Calculated properties

Formula & Symmetry & Case & Method & Result & experiment \\
\hline
rhodarsenide (Rh$_{2}$As) & - & - & the RPA on formation and cohesion (on PBEsol's orbitals) & cohesive energy by the RPA 4.96 eV per atom & - \\
Na2LiPO4 & Pna21 & - & r2SCAN & net magnetic moment 0.0 μB/atom & - \\
CdIn2O4 & P4122 & - & r2SCAN & formation energy -1.6 eV/atom & - \\
Cs$_{2}$LiMn$_{3}$F$_{12}$ & R-3m & - & r2SCAN & largest atomic moment 3.20 μB & - \\
K$_{2}$Mg$_{2}$BiSb & P4/nmm & gap: HSE06, wavelength: 589, thickness: 500 & r2SCAN & calculated Kane energy of the transition across the least direct gap 4.20 eV & - \\
TaOsSi & F-43m & - & r2SCAN & volume 17 Å³/atom & - \\
Ti2Be3Ga & R-3m & - & r2SCAN & shear modulus 120.5 GPa; Young's modulus 277 GPa & - \\
PrPd6Zn & Fm-3m & - & r2SCAN & density 10.62 g/cm³; energy above competing phases 88 meV/atom; states at Fermi level 0.50 per eV per atom & - \\
SrHgSn & P6$_{3}$mc & - & PBEsol & formation energy -0.6 eV/atom & - \\
LiSb3O8 & P2 & - & HSE06 & net magnetic moment 0.0 μB/atom & - \\
TlPrHgTe$_{3}$ & R3m & - & r2SCAN+rVV10 & Young's modulus 32 GPa & - \\
BaLaInO$_{4}$ & P2$_{1}$ & - & r2SCAN & formation energy -2.8 eV/atom & - \\
SrTaO$_{2}$N & Ima2 & - & r2SCAN & formation energy -2.7 eV/atom & - \\
V3Os5Si & P-6 & - & r2SCAN & density 15.31 g/cm³; energy above competing phases 233 meV/atom; cohesive energy 6.70 eV/atom; states at Fermi level 0.69 per eV per atom & - \\
AcOCl & P4/nmm & - & HSE06 & formation energy -3.3 eV/atom & - \\
LiBO$_{2}$ & Pna2$_{1}$ & - & DD-RSH-CAM & calculated band gap by DD-RSH-CAM 12.46 eV & LiBO2 (P21/c): optical gap = 7.56 eV (vacuum-UV transmission cutoff) \\
Y$_{2}$Rh$_{3}$Si$_{2}$ & Pbam & - & r2SCAN & net magnetic moment 0.0 μB/atom & - \\
Hg$_{3}$Te$_{2}$Br$_{2}$ & I2$_{1}$3 & - & HSE06 & calculated least direct gap 2.66 eV; calculated band gap with spin-orbit coupling 2.47 eV & band gap = 2.5 eV, band gap = 2.7 eV (cubic) \\
BaZnCrO$_{4}$ & P6$_{3}$ & - & PBE & volume 16 Å³/atom & - \\
LaCu$_{4}$F$_{12}$ & Immm & - & r2SCAN & formation energy -2.4 eV/atom & - \\
Ba2Mo5O6N3 & P-4m2 & - & r2SCAN & shear modulus 126 GPa; Young's modulus 317 GPa & - \\
Ca$_{2}$VO$_{3}$Cl & P4/nmm & - & r2SCAN & volume 14 Å³/atom & - \\
MgHf$_{5}$V$_{4}$F$_{30}$ & R-3 & - & r2SCAN+U & bulk modulus 9 GPa & - \\
Cs$_{3}$Li$_{2}$Au$_{3}$S$_{4}$ & P2/m & - & r2SCAN+rVV10 & volume 28 Å³/atom & - \\